Calculated properties

ordered BeSe0.5S0.5 in #33 by HSEsol -> magnetic moment 0.0 μB per atom
RbKBiAs in P212121 by r²SCAN+rVV10 -> magnetic moment 0.0 μB per atom
Ba2PdH6 in Cmce by DFT-r2SCAN -> magnetic moment 0.0 μB per atom
CuHgSCl in #51 by r²SCAN+D3 -> magnetic moment 0.0 μB per atom
NiTa2SeS4 in #63 by r²SCAN+rVV10 -> magnetic moment 0.0 μB per atom
RbMo3O8 in #164 by DFT-r2SCAN -> magnetic moment 0.0 μB per atom
Cu2Mn2SiTe5 in #5 by DFT-r2SCAN -> magnetic moment 0.0 μB per atom
Sc2O2(SO4) in #121 by DFT-r2SCAN -> magnetic moment 0.0 μB per atom
CsLaTe2 in R-3m by DFT-PBE -> magnetic moment 0.0 μB per atom
zinc-blende beryllium selenide in #216 by DFT-HSE06 -> magnetic moment 0.0 μB per atom
Tl2Cu2SiSe4 in Ibam by r²SCAN+rVV10 -> magnetic moment 0.0 μB per atom
allabogdanite (diiron phosphide) by DFT-r2SCAN -> magnetic moment 1.0 μB per atom; vs experiment: Fe2P (hexagonal Fe2P type, P-62m): saturation moment per atom = 0.9567 μB (magnetisation)
Sr6Sn2NH in Fm-3m by DFT-PBE -> magnetic moment 0.0 μB per atom
Mg3MnS4 in #221 by DFT-r2SCAN -> magnetic moment 0.0 μB per atom
delafossite YCuO2 in #166 by DFT-PBE -> magnetic moment 0.0 μB per atom
NaRh2Sb2 in I4/mmm by DFT-r2SCAN -> magnetic moment 0.0 μB per atom
CuCrO4 in I-4 by DFT-r2SCAN (remark: the magnetic order is undecided) -> magnetic moment 0.2 μB per atom
RaAgO2 in #123 by DFT-r2SCAN -> magnetic moment 0.0 μB per atom
Ta2NiTe2 in C2/m by r²SCAN+rVV10 (remark: the magnetic order is undecided) -> magnetic moment 0.0 μB per atom
Cr3F7 in P-1 by r²SCAN+U -> magnetic moment 0.0 μB per atom
ordered Hf1.5Ti0.5Ni in #42 by DFT-PBE -> magnetic moment 0.0 μB per atom
LiTiAu2Sn2 in #122 by DFT-r2SCAN -> magnetic moment 0.1 μB per atom
LiMnO3 in C2/m by r²SCAN+U -> magnetic moment 0.0 μB per atom
iron(III) oxychloride in #74 by r²SCAN+rVV10 -> magnetic moment 0.0 μB per atom